{"formula": "NiCuIn", "sg": "Imma", "case": "at 4.5 GPa", "xc": "GGA-PBEsol", "lattice constant a [Å]": 4.737, "lattice constant b [Å]": 4.977, "lattice constant c [Å]": 6.875, "density [g/cm³]": 9.715, "mean distance to the nearest neighbour [Å]": 2.537, "mean distance from the In site to its 16 nearest neighbours [Å]": 2.880}
{"formula": "LiCd2InSe4", "sg": "I-42m", "case": "biaxially strained by -3% in the (001) plane", "xc": "HSE", "lattice constant a [Å]": 5.896, "lattice constant c [Å]": 12.44, "density [g/cm³]": 5.086, "mean distance to the nearest neighbour [Å]": 2.563, "shortest distance from Li to its first shell of neighbours [Å]": 2.524, "longest distance from Li to its first shell of neighbours [Å]": 2.524}
{"formula": "TaTi5Fe2", "sg": "P-4m2", "xc": "GGA-PBEsol", "lattice constant a [Å]": 4.805, "lattice constant c [Å]": 5.038, "density [g/cm³]": 7.596, "mean distance to the nearest neighbour [Å]": 2.500}
{"formula": "Si2CGe", "sg": "Cmm2", "case": "uniaxial strain ε = +2% along [001]", "xc": "r²SCAN", "lattice constant a [Å]": 6.965, "lattice constant b [Å]": 13.97, "lattice constant c [Å]": 4.997, "density [g/cm³]": 3.847, "mean distance to the nearest neighbour [Å]": 2.068, "shortest distance from C to its first shell of neighbours [Å]": 1.940}
{"formula": "Ag2HgPbS2Te2", "sg": "C2", "case": "uniaxial strain ε = +1% along [010]", "xc": "r²SCAN", "lattice constant a [Å]": 13.75, "lattice constant b [Å]": 6.214, "lattice constant c [Å]": 6.195, "density [g/cm³]": 6.579, "mean distance to the nearest neighbour [Å]": 2.606, "shortest distance from Pb to its first shell of neighbours [Å]": 2.588}
{"formula": "C3H3BrN2S3", "sg": "P21/m", "case": "biaxially strained by -1% in the (001) plane", "xc": "r2SCAN+D3(BJ)", "lattice constant a [Å]": 6.958, "lattice constant b [Å]": 6.735, "lattice constant c [Å]": 8.330, "density [g/cm³]": 2.098, "mean distance to the nearest neighbour [Å]": 1.379, "shortest distance from S to its first shell of neighbours [Å]": 1.635}
{"formula": "Mn2S3", "sg": "R-3c", "case": "at 4.5 GPa", "xc": "GGA-PBEsol", "lattice constant a [Å]": 5.622, "lattice constant c [Å]": 15.21, "density [g/cm³]": 4.931, "mean distance to the nearest neighbour [Å]": 2.236, "shortest distance from S to its first shell of neighbours [Å]": 2.236, "longest distance from S to its first shell of neighbours [Å]": 2.280}
{"formula": "UPt2Si2", "sg": "P4/nmm", "xc": "GGA-PBEsol", "lattice constant a [Å]": 4.154, "lattice constant c [Å]": 9.770, "density [g/cm³]": 13.48, "mean distance to the nearest neighbour [Å]": 2.549, "measured": "a = 4.198, c = 9.69 Å (295 K, laboratory X-ray powder diffraction)"}
{"formula": "CaTiP2O8", "sg": "C2/m", "case": "biaxially strained by +3.6% in the (100) plane", "xc": "r²SCAN", "lattice constant a [Å]": 7.827, "lattice constant b [Å]": 5.418, "lattice constant c [Å]": 7.258, "density [g/cm³]": 2.998, "mean distance to the nearest neighbour [Å]": 1.629, "shortest distance from P to its first shell of neighbours [Å]": 1.503}
{"formula": "C10H12P2O4", "sg": "P-1", "case": "at 1 GPa", "xc": "r2SCAN+D3(BJ)", "lattice constant a [Å]": 5.361, "density [g/cm³]": 1.579, "mean distance to the nearest neighbour [Å]": 1.213, "shortest distance from P to its first shell of neighbours [Å]": 1.410, "longest distance from P to its first shell of neighbours [Å]": 1.413, "change in volume [%]": -7.369}
{"formula": "Ca5P8", "sg": "C2/m", "case": "biaxially strained by +2% in the (001) plane", "xc": "HSE", "lattice constant a [Å]": 7.053, "lattice constant b [Å]": 12.13, "lattice constant c [Å]": 7.444, "density [g/cm³]": 2.470, "mean distance to the nearest neighbour [Å]": 2.459, "shortest distance from P to its first shell of neighbours [Å]": 2.153, "measured": "Ca5P8 (C2/m): a = 6.899, b = 11.883 Å (experimental cell quoted from ICSD 74854, on the paper's own axes)"}
{"formula": "BaCoBi2", "sg": "Cmcm", "case": "spin-restricted", "xc": "r²SCAN", "lattice constant a [Å]": 4.957, "lattice constant b [Å]": 18.60, "lattice constant c [Å]": 4.950, "density [g/cm³]": 8.940, "mean distance to the nearest neighbour [Å]": 2.854}
{"formula": "Fe3CoNi8", "sg": "Cmmm", "case": "biaxially strained by +1.5% in the (001) plane", "xc": "GGA-PBEsol", "lattice constant a [Å]": 4.987, "lattice constant b [Å]": 14.95, "lattice constant c [Å]": 3.453, "density [g/cm³]": 8.979, "mean distance to the nearest neighbour [Å]": 2.462, "shortest distance from Fe to its first shell of neighbours [Å]": 2.460}
{"formula": "Pd6SbTe2", "sg": "I4mm", "case": "biaxially strained by +1% in the (001) plane", "xc": "r²SCAN", "lattice constant a [Å]": 4.166, "lattice constant c [Å]": 20.05, "density [g/cm³]": 9.695, "mean distance to the nearest neighbour [Å]": 2.699, "shortest distance from Sb to its first shell of neighbours [Å]": 2.793, "longest distance from Sb to its first shell of neighbours [Å]": 2.946}
{"formula": "Ag2CdSiS3Te", "sg": "Cm", "case": "biaxially strained by +0.8% in the (001) plane", "xc": "HSE", "lattice constant a [Å]": 8.319, "lattice constant b [Å]": 8.040, "lattice constant c [Å]": 7.128, "density [g/cm³]": 4.891, "mean distance to the nearest neighbour [Å]": 2.348, "shortest distance from Te to its first shell of neighbours [Å]": 2.515}
{"formula": "BaCaMnCoO5", "sg": "I4/mmm", "xc": "r²SCAN", "lattice constant a [Å]": 5.477, "lattice constant c [Å]": 14.90, "density [g/cm³]": 5.516, "mean distance to the nearest neighbour [Å]": 2.070, "shortest distance from O to its first shell of neighbours [Å]": 1.911, "longest distance from O to its first shell of neighbours [Å]": 1.998}
{"formula": "TaPtS4", "sg": "P2/m", "case": "at 1 GPa", "xc": "r2SCAN+D3(BJ)", "lattice constant a [Å]": 5.551, "lattice constant b [Å]": 3.498, "lattice constant c [Å]": 5.983, "density [g/cm³]": 7.208, "mean distance to the nearest neighbour [Å]": 2.418, "shortest distance from Pt to its first shell of neighbours [Å]": 2.414}
{"formula": "D022 VPt3", "sg": "I4/mmm", "case": "uniaxial strain ε = -3% along [001]", "xc": "r²SCAN", "lattice constant a [Å]": 3.907, "lattice constant c [Å]": 7.674, "density [g/cm³]": 18.04, "mean distance to the nearest neighbour [Å]": 2.738, "shortest distance from Pt to its first shell of neighbours [Å]": 2.738, "longest distance from Pt to its first shell of neighbours [Å]": 2.762, "measured": "unstrained VPt3 (I4/mmm): a = 3.846, c = 7.796 Å"}
{"formula": "HfAl2F8", "sg": "C2/m", "case": "biaxially strained by +1% in the (010) plane", "xc": "HSE", "lattice constant a [Å]": 8.499, "lattice constant b [Å]": 6.818, "lattice constant c [Å]": 5.227, "density [g/cm³]": 4.215, "mean distance to the nearest neighbour [Å]": 1.925, "shortest distance from Hf to its first shell of neighbours [Å]": 2.001}
{"formula": "Ti2InN MAX phase", "xc": "r²SCAN", "lattice constant a [Å]": 3.073, "lattice constant c [Å]": 14.04, "density [g/cm³]": 6.496, "mean distance to the nearest neighbour [Å]": 2.318, "shortest distance from Ti to its first shell of neighbours [Å]": 2.099, "longest distance from Ti to its first shell of neighbours [Å]": 2.099, "measured": "a = 3.07, c = 13.97 Å (hexagonal), density = 6.54 g/cm³ (hexagonal, X-ray density)"}
{"formula": "Cu2CoGaSe4", "sg": "Fmm2", "case": "parallel spin alignment", "xc": "GGA-PBEsol", "lattice constant a [Å]": 7.732, "lattice constant b [Å]": 7.732, "lattice constant c [Å]": 10.95, "density [g/cm³]": 5.798, "mean distance to the nearest neighbour [Å]": 2.340}
{"formula": "MgCd2Hg2S5", "sg": "R3m", "case": "at 4 GPa", "xc": "r²SCAN", "lattice constant a [Å]": 4.067, "lattice constant c [Å]": 49.65, "density [g/cm³]": 5.678, "mean distance to the nearest neighbour [Å]": 2.473, "shortest distance from Mg to its first shell of neighbours [Å]": 2.396, "longest distance from Mg to its first shell of neighbours [Å]": 2.432}
{"formula": "In2Al4As3P3", "sg": "P3m1", "case": "biaxially strained by -1.5% in the (0001) plane", "xc": "HSE", "lattice constant a [Å]": 3.977, "lattice constant c [Å]": 19.98, "density [g/cm³]": 3.977, "mean distance to the nearest neighbour [Å]": 2.414, "shortest distance from As to its first shell of neighbours [Å]": 2.435, "longest distance from As to its first shell of neighbours [Å]": 2.628}
{"formula": "W3CrO12", "sg": "Cm", "case": "biaxially strained by +3% in the (001) plane", "xc": "r²SCAN", "lattice constant a [Å]": 10.99, "lattice constant b [Å]": 11.03, "lattice constant c [Å]": 3.730, "density [g/cm³]": 5.843, "mean distance to the nearest neighbour [Å]": 1.759, "shortest distance from W to its first shell of neighbours [Å]": 1.744}